Computed values

| crystal | symmetry | case | experiment | theory | volume per atom [Å³ per atom] |
|---|---|---|---|---|---|
| GePbS4 | I-4 | - | - | r²SCAN | 27.4 |
| hexagonal GaAs | P6₃/mmc | - | GaAs (F-43m): volume 22.59 Å³/atom (diffraction) | PET-OMAD-S (machine-learned potential) | 19.0 |
| monoclinic PbCl₂ | P2₁/m | - | PbCl2 (Pnma): volume 25.91 Å³/atom (diffraction) | r²SCAN | 29.8 |
| BaAl2ZrO6 | P-3m1 | - | - | GGA-PBEsol | 12.7 |
| orthorhombic CdZnSeTe | Pmm2 | - | - | PET-OMAD-S (machine-learned potential) | 28.0 |
| Te | Pm-3m | at 3 GPa | Te (P3221) at ambient pressure: volume 33.77 Å³/atom (diffraction) | GGA-PBEsol | 29.9 |
| tetragonal CdS | P4₂/mnm | - | CdS (F-43m): volume 24.81 Å³/atom (diffraction) | r²SCAN | 26.7 |
| Ga2GeTe | I-42d | - | - | CAM-B3LYP | 26.7 |
| rhombohedral Ga₄BP₄Sb | R3m | at a pressure of 3 GPa | - | PET-OMAD-S (machine-learned potential) | 19.0 |
| rhombohedral CdHg₃Se₄ | R3m | at a pressure of 0.5 GPa | - | r²SCAN | 29.1 |
| tetragonal Ca₂BeN₂ | I4/mmm | - | - | GGA-PBEsol | 14.2 |
| monoclinic V₃Zn₆Al₂Ga | C2/m | - | - | r²SCAN | 13.7 |
| BaCaCdP2 | Cmc21 | - | - | r²SCAN | 26.6 |
| tetragonal PtZn₃ | P4/mmm | - | - | HSE | 14.8 |
| KRbMg2Ag2Te4 | C222 | - | - | PBEsol+D3(BJ) | 28.1 |
| Mg3ZnO4 | Pmmm | - | - | r²SCAN | 9.4 |
| monoclinic SrLaYF₈ | C2 | - | - | r²SCAN | 14.2 |
| orthorhombic TiAgB | Cmcm | - | - | r²SCAN+SOC | 12.6 |
| orthorhombic In₄NAs₃ | Amm2 | - | - | HSE03 | 24.9 |
| 1T-PtS₂ | - | under biaxial strain of +3% in the (10-10) plane | unstrained PtS2 (P-3m1): volume 18.26 Å³/atom (diffraction) | HSE06+D3 | 19.5 |
| tetragonal CuIn₂AsTe₂ | I-4m2 | - | - | r²SCAN | 29.7 |
| GaSH | P-6m2 | - | - | HSE | 11.9 |
| SiGe | Iba2 | - | - | GGA-PBEsol | 19.3 |
| rhombohedral Ga₅N₂P₃ | R3m | - | - | r²SCAN | 16.5 |
| orthorhombic BaSrPb₂Sb₂O | Imm2 | - | - | GGA-PBEsol | 29.6 |
| orthorhombic MgCrO₄ | Cmcm | - | volume 11.78 Å³/atom (diffraction) | vdW-DF-cx | 12.3 |
| rhombohedral Cs₃SbS₃ | R3m | - | - | r²SCAN+D4 | 37.2 |
| tetragonal BaSr₂Ca₃ | P4/mmm | - | - | PET-OMat-S (machine-learned potential) | 49.4 |
| Sr2Au2PAs | P-6m2 | - | - | r²SCAN | 24.0 |
| NaLi3Se2 | P-4m2 | - | - | r²SCAN | 20.0 |
| trigonal SnGe | P3m1 | at a pressure of 1.5 GPa | - | r²SCAN | 28.3 |
| Zr2SSeTe2 | P3m1 | - | - | r²SCAN+D3(BJ)-ATM | 27.8 |